DFT results

formula & space group & system & method & result & lab value \\
\hline
V2CoNi2Si4 & P3m1 & - & OFR2 & ΔEf -0.22 eV per atom & - \\
Lu2Si2O7 & C2/m & +1.12% shear deformation between [001] and [010] & DD-RSH-CAM+SOC & computed minimum vertical band gap 8.666 eV & unstrained Lu2Si2O7 (C2/m): optical gap = 7.15 eV (10 K, exciton peak in synchrotron VUV luminescence excitation) \\
Cd5Hg3Se6Te2 & R3m & +0.75% uniaxial strain along [1-100] & Stillinger-Weber (force field) & strain energy per atom 0.308 meV atom⁻¹; axial stress under uniaxial loading (tensile positive) 0.456 GPa & - \\
C3H20N4O10 & Fmm2 & at 3 GPa & HSE06+D3(BJ) & computed energy gap 7.05 eV & - \\
Co2PdFe4 & I4mm & ε_biax = +1.6% in the (110) plane, all other strains zero & DFT-r2SCAN & magnetization M 2.21 Bohr magnetons per atom & - \\
Cu4Sn2SeSTe4 & Cm & - & DFT-r2SCAN & ΔEf -0.23 eV per atom & - \\
SrGeTe2 & P4/mmm & - & PET-OMAD-S (machine-learned potential) & G_VRH 20.98 GPa; Hill-averaged Young's modulus 52.76 GPa; elastic constant C11 66.21 GPa; elastic constant C12 37.79 GPa; elastic constant C13 4.11 GPa; elastic constant C33 101.8 GPa & - \\
beta-Sn & I4_1/amd & +1.2% uniaxial deformation along [001] & PET-OMat-S (machine-learned potential) & volume 28.7 Å³/atom & unstrained Sn (I41/amd): volume = 27.05 Å³/atom (diffraction) \\
In2AlGa2P4As & Cm & - & DFT-r2SCAN & directional harmonic mean hole mass ⟨1/mh*⟩⁻¹ 0.345 m_0 & - \\
RbTe & P-62m & - & DFT-HSE06 & computed minimum vertical band gap 1.794 eV; directional harmonic mean hole mass ⟨1/mh*⟩⁻¹ 1.311 m_0 & - \\
Rh7Au & Fm-3m & - & DFT-HSE06 & computed energy gap 0.00 eV & - \\
ScO2 & C2/m & +1.2% (001) biaxial strain & DFT-PBEsol & directional harmonic mean hole mass ⟨1/mh*⟩⁻¹ 1.658 m_0; strain energy per atom 2.730 meV atom⁻¹; average in-plane stress (tensile positive) 3.433 GPa & - \\
Fe8Ag & I4/mmm & -3.6% (001) biaxial strain & EV93 & density of electronic states g(E) within roughly 0.2 eV on either side of the Fermi level 0.698 states/eV per atom; spin polarisation of the electronic states near the Fermi level -46.50 %; largest on-site spin moment 2.558 μB & - \\
Ca3CuN2O & P4/mmm & +1% uniaxial deformation along [001] & DFT (LDA) & density of electronic states g(E) within roughly 0.2 eV on either side of the Fermi level 0.491 states/eV per atom; strain energy per atom 1.092 meV atom⁻¹; axial stress under uniaxial loading (tensile positive) 2.404 GPa & - \\
LiScSeTe & R3m & - & SCAN+rVV10 & directional harmonic mean hole mass ⟨1/mh*⟩⁻¹ 0.943 m_0 & - \\
La4Li4SiGe3 & C2 & - & DFT-HSE06 & density of electronic states g(E) within roughly 0.4 eV on either side of the Fermi level 0.502 states/eV per atom & - \\